Calculated properties

At the r2SCAN level, intermetallic LaPdSn [P$\bar{6}$m2, No. 187] shows a resistivity–mean free path product in the basal plane of 33.23 10⁻¹⁶ Ω m² and a ρλ along the c-axis of 12.53 10⁻¹⁶ Ω m².
According to r2SCAN, MnRhCoSi (manganese rhodium cobalt silicide) [F$\bar{4}$3m, No. 216] has a density of states N(E) averaged over approximately E$_F$ ± 0.2 eV of 0.234 states/eV per atom, a mean magnitude of the group velocity on the Fermi surface of 6.900 10⁵ m/s, a spin polarisation of the electronic states near the Fermi level of 93.32 % and a maximum atom-resolved spin moment of 3.533 Bohr magnetons.
According to r2SCAN, AlGaN$_2$ (aluminum gallium nitride) [R3m, No. 160] (-0.8% biaxial strain in the (0001) plane) has a calculated electronic band gap of 3.1 eV.
According to HSE06, SrAg$_2$GaGe (strontium silver gallium germanide) [I4mm, No. 107] has a c$_{33}$ of 97.97 GPa, a c$_{44}$ of 32.81 GPa, a Poisson's ratio (Voigt–Reuss–Hill average) of 0.291, a longitudinal wave velocity of the polycrystalline aggregate of 3.839 km/s, a transverse acoustic velocity v$_T$ in polycrystalline form of 2.083 km/s and a Debye temperature from elastic constants of 247.0 K.
At the PBEsol level, intermetallic ScZr$_3$ [P4/mmm, No. 123] (remark: doubtful) shows a ρ(300 K) of 86 uOhm cm.
At the PBEsol level, AgGaSe$_2$O$_8$ [C2/m, No. 12] shows an atomic volume of 13 Å³/atom.
At the mBEEF level, intermetallic Rh$_2$In$_2$Sn [P$\bar{3}$m1, No. 164] (-3% biaxial strain in the (0001) plane) shows a density of states N(E) averaged over approximately E$_F$ ± 0.2 eV of 0.378 states/eV per atom and a half-trace of the in-plane stress tensor (compression negative) of -6.737 GPa.
According to PBEsol, half-Heusler TiPtGe [F-43m] (-1.5% biaxial strain in the (110) plane) has a total (electronic + ionic) dielectric constant of 24.
At the rVV10 level, ZrCl$_4$ (zirconium chloride) [I$\bar{4}$2m, No. 121] (at 2 GPa) shows a minimum optical phonon frequency ω$_{min}$ at the Γ point (imaginary modes negative) of 88.61 cm-1.
At the CHGNet 0.3.0 (machine-learned potential) level, SnS (tin sulfide) [Pnma, No. 62] (+2.4% uniaxial strain along [001]) (remark: doubtful: it relaxed to a cell whose proportions differ from the given one's by over 8%) shows a total energy per atom referenced to zero strain of 0.379 meV per atom and an applied uniaxial stress (σ > 0 for tension) of 0.219 GPa.
According to r2SCAN, LaPdGe2Si [I4mm] has an atomic volume of 20 Å³/atom.
According to AM05, ZrTiSe$_4$ (zirconium titanium selenide) [P$\bar{1}$, No. 2] (remark: doubtful: it includes the strain energy of another functional's geometry) has a formation enthalpy of -1.1 eV atom⁻¹.
At the HSE12s level, Nb$_4$AsP$_3$ [C2, No. 5] (+0.75% biaxial strain in the (001) plane) shows an atomic volume of 16 Å³/atom.
According to PET-MAD-S 1.6+D3(BJ) (machine-learned potential), InSbS$_3$ [C2/m, No. 12] (-1% biaxial strain in the (100) plane) has a minimum optical phonon frequency ω$_{min}$ at the Γ point (imaginary modes negative) of 14.41 cm-1.
According to PET-OMAD-S (machine-learned potential), intermetallic SrCa$_3$Cu [Pm$\bar{3}$m, No. 221] has a minimum optical phonon frequency ω$_{min}$ at the Γ point (imaginary modes negative) of 40.89 cm-1.
According to WC, Sc2PdAg [Fm-3m] has a density of states N(E) averaged over approximately E$_F$ ± 0.2 eV of 0.798 states/eV per atom and a mean magnitude of the group velocity on the Fermi surface of 4.758 10⁵ m/s.
At the PET-OMat-S (machine-learned potential) level, Ga$_5$P$_3$Sb$_2$ [R3m, No. 160] shows an atomic volume of 24 Å³/atom.
According to r²SCAN+SOC, intermetallic Hf$_2$MoAg [P4/mmm, No. 123] has an atomic volume of 19 Å³/atom.
According to r2SCAN, TaVAl [Imma] has an atomic volume of 15 Å³/atom.
According to r2SCAN, intermetallic La$_2$Ir$_2$Ni [Immm, No. 71] (+4.5% biaxial strain in the (001) plane, other dimensions held) has a minimum optical phonon frequency ω$_{min}$ at the Γ point (imaginary modes negative) of 43.52 cm-1.
According to r2SCAN, MgSnN2 [P3m1] has a mass per unit volume of 5.062 g cm⁻³, a ⟨d$_{NN}$⟩ of 2.046 angstrom, a lattice constant a of 3.422 angstrom, a unit-cell parameter c of 5.531 angstrom and an average first-shell bond length around the Sn site of 1.995 angstrom.
According to MS-PBEl, L21 ScCu$_2$In (-2% biaxial strain in the (001) plane) has an atomic volume of 16 Å³/atom. When unstrained ScCu2In (Fm-3m) is measured, the volume is 16.09 Å³/atom (diffraction).
According to PET-MAD-S 1.6+D3(BJ) (machine-learned potential), InGaAlN3 [P3m1] (at 10 GPa) has an atomic volume of 12 Å³/atom.
At the r2SCAN level, CdHgS$_2$ (cadmium mercury sulfide) [R3m, No. 160] (remark: without LO-TO splitting) shows a highest phonon wavenumber at q = 0 (without LO–TO splitting) of 291 cm-1.